DFT results

ordered Sn0.2Ge0.8 (I-4m2), Sb on the Ge site (Sb_Ge) (site 2 of 5), 6.25% Sb-doped by vdW-DF2 → density of states within about 0.4 eV of the Fermi level 0.177 states/eV per atom
Ge4TeS3Se4, sheet by DFT (r2SCAN) → density of states within about 0.4 eV of the Fermi level 0.223 states/eV per atom
VWS4 (P-6m2), Sb on the vanadium site (Sb_V), 1 of 4 replaced by vdW-DF-C09 → density of states within about 0.4 eV of the Fermi level 0.329 states/eV per atom, net spin moment of the cell 0.004 μB, largest spin moment on one atom 0.001 μB
Al6Cu2Ru (P-3m1), neutral missing Cu atom (v_Cu), 36 atoms per supercell by DFT (r2SCAN) → density of states within about 0.4 eV of the Fermi level 0.344 states/eV per atom
Ti2Hf3Ta3Si8 (Pmm2) by rVV10 → density of states within about 0.4 eV of the Fermi level 0.521 states/eV per atom
Au2Y3 (P4/mbm), neutral missing Au atom (v_Au), 30 atoms per supercell by DFT-PBEsol → density of states within about 0.4 eV of the Fermi level 1.128 states/eV per atom
monoclinic TaS3 (P2_1/m) by PBE+D3(BJ) → density of states within about 0.4 eV of the Fermi level 0.121 states/eV per atom
Nb3Sb (Pm-3n) by PW91 → density of states within about 0.4 eV of the Fermi level 0.614 states/eV per atom
Ba2SbVO6 (P4/mmm) by DFT (r2SCAN) → density of states within about 0.4 eV of the Fermi level 0.261 states/eV per atom, spin polarisation near the Fermi level 82.26 %, largest spin moment on one atom 1.272 μB
TiPO4 (Cmcm), Ge on the P site (Ge_P), 25% Ge-doped by DFT-PBE → density of states within about 0.4 eV of the Fermi level 0.200 states/eV per atom
TaZrC2 (R-3m) by DFT (r2SCAN) → density of states within about 0.4 eV of the Fermi level 0.266 states/eV per atom
Ti2CSn MAX phase (P63/mmc), neutral H interstitial, 32-atom cell by LAK → density of states within about 0.4 eV of the Fermi level 0.419 states/eV per atom
ZrN (P6_3/mmc), Hf on the Zr site (Hf_Zr), 25% Hf-doped by DFT (LDA) → density of states within about 0.4 eV of the Fermi level 0.288 states/eV per atom
LaCa3 (Pm-3m) by r2SCAN+D3(BJ) (remark: doubtful) → density of states within about 0.4 eV of the Fermi level 1.598 states/eV per atom
MnTe (P-3m1) by DFT (LDA) → density of states within about 0.4 eV of the Fermi level 0.356 states/eV per atom, largest spin moment on one atom 4.178 μB [experiment: MnTe (NiAs type, P63/mmc): ordered moment 5 μB (for Mn)]
WNbS3Te (P3m1), Ta substituting for Nb, 1 in 4 by r2SCAN+rVV10 (remark: doubtful) → density of states within about 0.4 eV of the Fermi level 0.445 states/eV per atom
Ir3RuO8 (Cmmm), neutral missing Ir atom (v_Ir) (site 2 of 2), 24 atoms per supercell by DFT-PBEsol → density of states within about 0.4 eV of the Fermi level 0.550 states/eV per atom
IrCo3 (Cmmm) by DFT (r2SCAN) → density of states within about 0.4 eV of the Fermi level 0.958 states/eV per atom, spin polarisation near the Fermi level -52.45 %, largest spin moment on one atom 2.052 μB
ordered Hf0.75Zr0.25N (P4/mmm), neutral missing N atom (v_N) (next to 5 Hf and 1 Zr), 32 atoms per supercell by DFT-PBEsol → density of states within about 0.4 eV of the Fermi level 0.311 states/eV per atom
Hf2Si2PI (P4mm), neutral missing P atom (v_P), 24 atoms per supercell by DFT (r2SCAN) → density of states within about 0.4 eV of the Fermi level 0.344 states/eV per atom
ScZrCu2Si4 (P4mm) by DFT-PBE → density of states within about 0.4 eV of the Fermi level 0.452 states/eV per atom
PtHgSn (F-43m), Zn substituting for Pt, 1 in 8 by DFT-PBE → density of states within about 0.4 eV of the Fermi level 0.391 states/eV per atom
WZr3O8 (P1) by DFT-PBE (remark: doubtful) → density of states within about 0.4 eV of the Fermi level 0.391 states/eV per atom
beta-Co by DFT-PBEsol → density of states within about 0.4 eV of the Fermi level 1.134 states/eV per atom, spin polarisation near the Fermi level -62.54 %, largest spin moment on one atom 1.631 μB [experiment: Co (cubic close-packed (fcc), nanocrystalline, Fm-3m): ordered moment 1.8 μB (film, 21.6 nm, for Co, 300 K, SQUID magnetometry)]